formula  symmetry  case  observed  functional  result
C₆H₆BrN  #11  3 GPa  C6H6BrN (P21/m): a = 6.189, b = 6.614, c = 7.835 Å (single crystal, 120 K, single-crystal X-ray diffraction, on the paper's own axes)  r2SCAN+D3(BJ)  lattice constant a 5.861 Å; lattice constant b 5.942 Å; lattice constant c 7.500 Å; density 2.188 g/cm³; mean distance to the nearest neighbour 1.197 Å; shortest distance from N to its first shell of neighbours 1.306 Å
CrPRu  #62  +0.8% isotropic strain within the (001) plane  -  r2SCAN  lattice constant a 6.225 Å; lattice constant b 3.804 Å; lattice constant c 6.855 Å; density 7.530 g/cm³; mean distance to the nearest neighbour 2.375 Å; shortest distance from Cr to its first shell of neighbours 2.540 Å
Se₈Sn₂TiW  #12  -0.5% isotropic strain within the (001) plane  -  r2SCAN  lattice constant a 13.00 Å; lattice constant b 7.785 Å; lattice constant c 7.211 Å; density 5.971 g/cm³; mean distance to the nearest neighbour 2.580 Å; shortest distance from Sn to its first shell of neighbours 2.742 Å
beta-AgGaO₂  -  -1% isotropic strain within the (100) plane  AgGaO2 (Pna21): a = 5.562, b = 7.147, c = 5.469 Å (synchrotron powder XRD, on the paper's own axes)  r2SCAN  lattice constant a 5.624 Å; lattice constant b 7.105 Å; lattice constant c 5.471 Å; density 6.368 g/cm³; mean distance to the nearest neighbour 1.962 Å; shortest distance from Ga to its first shell of neighbours 1.841 Å
Cs2MoOBr5  I4mm  -  -  r2SCAN  lattice constant a 7.618 Å; lattice constant c 10.77 Å; density 4.129 g/cm³; mean distance to the nearest neighbour 2.667 Å
CuPd₉Sn₂  #123  +1% [110] uniaxial strain  -  r2SCAN  lattice constant a 4.012 Å; lattice constant c 11.57 Å; density 11.23 g/cm³; mean distance to the nearest neighbour 2.759 Å; shortest distance from Sn to its first shell of neighbours 2.788 Å; longest distance from Sn to its first shell of neighbours 2.850 Å
Cu₄Ga₄La₃  #217  -  -  r2SCAN  lattice constant a 7.609 Å; density 7.161 g/cm³; mean distance to the nearest neighbour 2.580 Å
C₄H₄N₈  #14  4 GPa  C4H4N8 (P21/c): a = 7.488, b = 5.266 Å (single crystal, 93 K, single-crystal X-ray diffraction, on the paper's own axes)  r2SCAN+D3(BJ)  lattice constant a 7.215 Å; lattice constant b 4.991 Å; lattice constant c 8.795 Å; density 1.976 g/cm³; mean distance to the nearest neighbour 1.184 Å; shortest distance from N to its first shell of neighbours 1.247 Å